Calculated properties

Calculations on Li2O6PbW in P4/m (with the lattice vectors of Li2TiWO6) with DFT (PBEsol) yield a mean electron effective mass of 0.28 m_e.
Calculations on FePtAuNi in Pmmm (at 8 GPa) with WC yield a net magnetic moment of 0.0 μB/atom.
With AM05, we obtain for M'-type O4TaY a computed band gap of 4.0 eV. As measured, O4TaY (P2/c) has a band gap of 5.1 eV (powder, absorption edge and luminescence excitation).
Calculations on ZrTi2VSi4 in Pmmm (at 12 GPa) with r2SCAN+D3(BJ)-ATM yield a computed band gap of 0.0 eV.
With GFN1-xTB (tight binding), we obtain for Al2As2InP in Imm2 a volume of 23 Å³/atom.
Calculations on CdZnSe2 in R3m (+2% biaxial strain in the (0001) plane, other dimensions held) with Stillinger-Weber (force field) yield a lowest optical phonon at the zone centre (negative if imaginary) of 72.97 cm⁻¹.
Calculations on Bi3Ga2In in P3m1 (+2.25% isotropic strain within the (10-10) plane) with DFT (PBE) yield a density of states within about 0.2 eV of the Fermi level of 0.151 states/eV per atom, an energy relative to the unstrained cell of 5.906 meV/atom and a mean in-plane stress, positive in tension of 1.301 GPa.
With r2SCAN meta-GGA, we obtain for Ag4O7V2 in P-3m1 a computed gap between filled and empty bands at the mesh's k-points, which can be wider than the band gap (0 if under 0.1 eV) of 0.86 eV.
With DFT (PBEsol), we obtain for Pb2Se3Sn in P-3m1 a density of 7.731 g/cm³, a mean distance to the nearest neighbour of 3.009 Å, a lattice constant a of 4.267 Å, a lattice constant c of 10.49 Å and a mean distance from the Se site to its 6 nearest neighbours of 3.021 Å.
Calculations on ordered In0.5Ga0.5S in R3m with PBE+D3(BJ) yield a mean electron effective mass of 0.16 m_e.
With revTPSS, we obtain for Mg3Zn2S3Se2 in R3m a computed band gap of 2.3 eV.
With DFT (PBEsol), we obtain for Co2PtNiSi4 in Pm (at 1.5 GPa) a longest distance from Si to its first shell of neighbours of 2.696 Å and a change in volume of -0.737 %.
Calculations on BiLi2NbO6 in R3 with DFT (PBEsol) yield a lattice constant a of 5.349 Å, a lattice constant c of 14.31 Å, a density of 5.786 g/cm³ and a mean distance to the nearest neighbour of 2.016 Å.
With MACE-MPA-0 (machine-learned potential), we obtain for Zn4S3O in P3m1 (+1% biaxial strain in the (0001) plane) a volume of 18 Å³/atom.
With DFT (PBEsol), we obtain for antiperovskite InNSc3 (-4.5% biaxial strain parallel to (001), zero out-of-plane strain) a density of states within about 0.2 eV of the Fermi level of 0.411 states/eV per atom, an energy relative to the unstrained cell of 72.55 meV/atom and a mean in-plane stress, positive in tension of -16.81 GPa.
Calculations on B1 MgO with PBE+D3 yield a bulk modulus of 157 GPa. Measurements on it find a bulk modulus of 159.9 GPa (periclase, single crystal, 298 K, isothermal, ultrasonic interferometry).